formula, symmetry, case, lab value, theory, ionization energy [eV]
GaAlN2, R3m, "(11-20) surface, 9.4 Å film", -, r2SCAN+rVV10, 5.95
rutile (TiO2), -, "(100) surface, 7.0-Å-thick slab", TiO2 (P42/mnm): ionisation energy 8.2 eV ((110) face), optB86b-vdW, 7.94